When Pb₄S₂SeTe (Pm, #6) is calculated with rev-vdW-DF2, the crystal density is 7.703 g/cc, the average nearest-neighbor distance ⟨d_NN⟩ is 2.945 Å, the length of lattice vector a is 4.387 Å, the b-axis lattice constant is 4.356 Å, the cell parameter along the c axis is 12.40 Å and the β (conventional cell) is 90.47 degrees.
When the lithium magnesium antimonide LiMgSb (P4/nmm, #129) is calculated with PET-OMat-S (machine-learned potential), the polycrystalline shear modulus in the Voigt-Reuss-Hill approximation is 17.03 GPa, the isotropic Young's modulus in the Voigt–Reuss–Hill (VRH) scheme is 44.84 GPa, the C11 is 75.55 GPa, the C12 is 25.90 GPa, the C13 is 24.12 GPa and the C33 is 67.23 GPa.
When GeSi₇ (P4̄3m, #215) (+2% [111] uniaxial strain, lateral dimensions fixed) is calculated with GLLB-SC, the calculated E_g^dir is 0.703 eV.
When WS2 (P63/mmc) is calculated with HSE06, the calculated bandgap energy is 1.4 eV. Measurements on it find a band gap of 1.4 eV (layered van der Waals crystal, 300 K, ionic liquid-gated ambipolar transistor transfer curves).
We ran r2SCAN on sodium orthoantimonate (P4̄3n, #218) (under biaxial strain of +2% in the (111) plane) and found that its electron band mass is 0.43 m₀.
When the Fe-Co-Ni compound Fe₂CoNi (P4/mmm, #123) (under biaxial strain of -0.5% in the (100) plane) is calculated with MEAM (force field), the E_strained − E_unstrained is 0.118 meV atom⁻¹ and the average in-plane normal stress (+ tensile, − compressive) is -0.320 GPa.
When the magnesium zinc oxide MgZn₃O₄ (P3m1, #156) (under biaxial strain of -2.4% in the (112̄0) plane) is calculated with MACE-MPA-0 (machine-learned potential), the average volume per atom is 12 A^3/atom.
We ran PBEsol on SRO (Imma, #74) (under biaxial strain of +3% in the (001) plane) and found that its length of lattice vector a is 5.651 Å, its b-axis lattice constant is 8.010 Å, its cell parameter along the c axis is 5.441 Å, its crystal density is 6.383 g/cc, its average nearest-neighbor distance ⟨d_NN⟩ is 2.085 Å and its shortest Sr–X distance (X in the first shell) is 2.453 Å. Experiment gives unstrained SrRuO3 (orthorhombic, Pnma) a density of 6.484 g/cm³.
We ran GFN1-xTB (tight binding) on GeSi4C4Sn (R3m) and found that its density of states N(E) averaged over approximately E_F ± 0.2 eV is 0.097 states/eV per atom.
We ran revTPSS on the lithium manganese vanadium oxide Li₂MnV₃O₈ (R3m, #160) (uniaxial [0001] strain of -1%) and found that its electron band mass is 1.82 m₀.
We ran CHGNet 0.3.0 (machine-learned potential) on the lanthanum scandium aluminum oxide La₂ScAlO₆ (P4/mmm, #123) and found that its average volume per atom is 12 A^3/atom.
When a sheet of GeGaSbTe4 (+2.4% biaxial strain in its plane) is calculated with PBE, the average nearest-neighbor distance ⟨d_NN⟩ is 2.942 Å, the thickness between the outermost atoms is 10.29 Å, the shortest Ga–X distance (X in the first shell) is 2.801 Å and the first-shell Ga bond distance (max.) is 3.149 Å.
We ran MACE-MPA-0 (machine-learned potential) on DyTiSi (P4/nmm) and found that its average volume per atom is 20 A^3/atom.
We ran PET-OMat-S (machine-learned potential) on the Ni-Pd compound NiPd (C2/m, #12) and found that its polycrystalline shear modulus in the Voigt-Reuss-Hill approximation is 56.96 GPa, its isotropic Young's modulus in the Voigt–Reuss–Hill (VRH) scheme is 154.4 GPa, its Poisson's ratio from the Hill-averaged bulk and shear moduli is 0.355, its longitudinal sound speed in the polycrystalline material is 4.937 km s⁻¹, its transverse elastic wave velocity in the polycrystal is 2.339 km s⁻¹ and its elastic Debye temperature θ_D is 331.8 K.
When Ru₂GeSi (P4/mmm, #123) (under biaxial strain of +1% in the (110) plane) is calculated with MACE-MPA-0 (machine-learned potential), the average volume per atom is 13 A^3/atom.
When GeSiO₄ (C2/c, #15) is calculated with PBEsol, the orientationally averaged effective hole mass (harmonic average) is 1.905 m₀.
We ran PBE on wurtzite zinc sulfide (under biaxial strain of +1% in the (101̄0) plane) and found that its calculated bandgap energy is 2.0 eV. Measurements on unstrained ZnS (2H, P63mc) find a band gap of 3.91 eV (2 K, gap at Gamma).
We ran PBEsol on NbWCo4 (F-43m) and found that its density of states N(E) averaged over approximately E_F ± 0.2 eV is 1.725 states/eV per atom.
When NaSnNiF6 (P321) is calculated with PBE+U, the net magnetic moment μ is 0.1 μ_B/atom.
We ran PBEsol on the vanadium niobium oxide VNbO₄ (Pbcn, #60) and found that its crystal density is 5.443 g/cc, its average nearest-neighbor distance ⟨d_NN⟩ is 1.958 Å, its length of lattice vector a is 4.578 Å, its b-axis lattice constant is 11.47 Å, its cell parameter along the c axis is 4.828 Å and its shortest V–X distance (X any atom) is 1.952 Å.
We ran MACE-MPA-0 (machine-learned potential) on the sodium bismuth zirconium oxide NaBiZr₂O₆ (Amm2, #38) and found that its heat of formation is -2.7 eV/atom.
We ran EAM (force field) on the Fe-Pt-Pd-Ni compound Fe₂Pt₃PdNi₂ (Pmm2, #25) and found that its bulk modulus B_0 is 206 GPa.
When Ga₂GeSiO₇ (Cm, #8) is calculated with PBEsol, the heat of formation is -2.1 eV/atom.
We ran PET-OMat-S (machine-learned potential) on the Ti-Ta-Co compound Ti₂TaCo₃ (Cm, #8) (remark: without LO-TO splitting) and found that its top zone-centre optical mode is 315 cm⁻¹.